With MACE-MPA-0 (machine-learned potential), we obtain for InGaP2 (P3m1) (remark: without LO-TO splitting) a highest phonon wavenumber at q = 0 (without LO–TO splitting) of 338 1/cm. As measured, InGaP2 (alloy, F-43m) has a highest zone-centre phonon of 372 cm⁻¹ (infrared transmission).

With hybrid DFT (HSE06), we obtain for Co3Si (P63/mmc) (+1.5% uniaxial strain along [1-100]) a N(E) within ~0.2 eV of E_F of 0.481 states/eV per atom, an E_strain of 2.783 meV per atom and a stress along the uniaxial loading direction (positive for tension) of 5.873 GPa.

Calculations on 2H-tungsten ditelluride (P6_3/mmc, No. 194) (at 3 GPa) with LAK (remark: doubtful) yield a direction-averaged hole mass m_h (harmonic mean) of 0.420 m_0.

With hybrid DFT (HSE06), we obtain for CuCr3 (Cmmm, No. 65) a mean atomic volume of 11.3 A^3/atom.

Calculations on Zr2HfO (C2, No. 5) (at 6 GPa) with DFT (r2SCAN) yield a N(E) within ~0.2 eV of E_F of 0.553 states/eV per atom.

Calculations on Cu3Ag3Co2 (Amm2, No. 38) with HSE03 yield a total magnetic moment per atom of 0.53 Bohr magnetons per atom.

Calculations on Bi3Mg4K (R-3m, No. 166) with DFT (PBEsol) yield a ΔE_f of -0.33 eV atom⁻¹.

With SevenNet-0 (machine-learned potential), we obtain for RuGdNaH6 (F-43m, No. 216) a ΔE_f of -0.57 eV atom⁻¹.

With r²SCAN+rVV10, we obtain for PbCoZrLi (P4_222, No. 93) a N(E) within ~0.4 eV of E_F of 0.397 states/eV per atom, a degree of spin polarisation around E_F of -8.58 %, a max. atomic spin moment m_s of 1.303 μB and an energy per atom referenced to the F-43m atomic arrangement of 135.7 meV per atom.

Calculations on BeNa2GeAs2 (P3m1, No. 156) with SCAN yield a mean atomic volume of 21.2 A^3/atom.

With hybrid DFT (HSE06), we obtain for Ag3Au8 (C2/m, No. 12) (+3% biaxial strain in the (001) plane, other dimensions held) a theoretical energy gap of 0.00 eV.

With DFT (r2SCAN), we obtain for rhombohedral La2MnNiO6 (R-3) a unit-cell edge length a of 5.507 Å, a lattice parameter c of 13.19 Å, a mass density of 7.011 g/cc and an average nearest-neighbor distance ⟨d_NN⟩ of 2.021 Å.

Calculations on Mo2Cr5 (I4/mmm, No. 139) with vdW-DF2 yield a mean atomic volume of 13.5 A^3/atom.

With DFT (PBEsol), we obtain for CuCo9WTi (R3m, No. 160) (+0.75% uniaxial strain along [1-100]) a unit-cell edge length a of 5.046 Å, a lattice parameter c of 18.21 Å, a mass density of 10.29 g/cc, an average nearest-neighbor distance ⟨d_NN⟩ of 2.461 Å, a minimum distance from W to its nearest neighbors of 2.454 Å and a maximum first-shell W–neighbour separation r_max of 2.552 Å.

Calculations on Al7Ti (Fm-3m, No. 225) with DFT (LDA) yield a N(E) within ~0.2 eV of E_F of 0.658 states/eV per atom.

With SCAN, we obtain for TiMoS2Se2 (P-6m2, No. 187) a N(E) within ~0.2 eV of E_F of 0.415 states/eV per atom.

Calculations on ZnHgO2 (R-3m, No. 166) (-0.8% biaxial strain in the (10-10) plane) with hybrid DFT (HSE06) (remark: doubtful: a label or description may not fit the structure that was computed) yield a theoretical direct gap E_g,dir of 2.555 eV, a direction-averaged hole mass m_h (harmonic mean) of 1.153 m_0, an E_strain of 1.712 meV per atom and an average in-plane normal stress (+ tensile, − compressive) of -1.880 GPa.

With AM05, we obtain for Pd5Os4 (I4/mmm, No. 139) (remark: doubtful: it includes the strain energy of another functional's geometry) a ΔE_f of 0.20 eV atom⁻¹.

Calculations on AuYBa2O6 (P4/mmm, No. 123) (P4/mmm order with 33% unlike pairs) with DFT (PBEsol) yield a mean atomic volume of 15.1 A^3/atom.

Calculations on rubidium (I4_1/amd, No. 141) with PET-OMat-S (machine-learned potential) yield an E − E_bcc of 54.33 meV per atom.

Calculations on NiPdGe2 (P2_1/m, No. 11) (-2.4% uniaxial strain along [001]) with BLYP yield a theoretical energy gap of 0.00 eV.

Calculations on lead metavanadate (P-31m, No. 162) with DFT (r2SCAN) (remark: doubtful) yield a conduction-band effective mass of 2.03 m_0.

Calculations on Mn2VGe (P4/mmm, No. 123) with LDA+SOC yield a total magnetic moment per atom of 0.20 Bohr magnetons per atom.

Calculations on hexagonal zirconium ruthenium phosphide with DFT (r2SCAN) (remark: doubtful: the average over energy may be far from the value at the Fermi level itself, and can even change the other way) yield a N(E) within ~0.2 eV of E_F of 0.611 states/eV per atom.

Calculations on GaIn3P3Sb (Amm2, No. 38) with DFT (LDA) yield a ΔE_f of -0.19 eV atom⁻¹.

With DFT (PBEsol), we obtain for Bi2CdO6 (P-31m, No. 162) an elastic stiffness c33 of 101.7 GPa, an elastic stiffness c44 of 31.09 GPa, a ν (Hill average) of 0.342, a speed of sound (longitudinal, polycrystalline) of 4.294 km/s, a polycrystalline transverse sound velocity of 2.106 km/s and a Debye characteristic temperature from elastic data of 291.1 K.

With DFT (r2SCAN), we obtain for TaY6O12 (R-3, No. 148) (remark: doubtful: it includes the strain energy of another functional's geometry) a ΔE_f of -3.71 eV atom⁻¹.

With DFT (PBEsol), we obtain for Ge7STe6 (R-3m) a ΔE_f of -0.10 eV atom⁻¹.

Calculations on ZrMo2SnSe8 (P2/m) (at 2 GPa) with GFN1-xTB (tight binding) yield a N(E) within ~0.4 eV of E_F of 0.532 states/eV per atom.

Calculations on Bi2Sr3O8 (R-3m, No. 166) (on the lattice of Sr3V2O8) with PBE0 yield a theoretical direct gap E_g,dir of 3.727 eV.

Calculations on GaIn4N5 (I-4, No. 82) (+2.4% biaxial strain in the (001) plane) with SOGGA11 yield a mean atomic volume of 14.9 A^3/atom.

With DFT (PBEsol), we obtain for NbCo6Al5 (Cmmm) a bulk modulus B_0 of 194 GPa.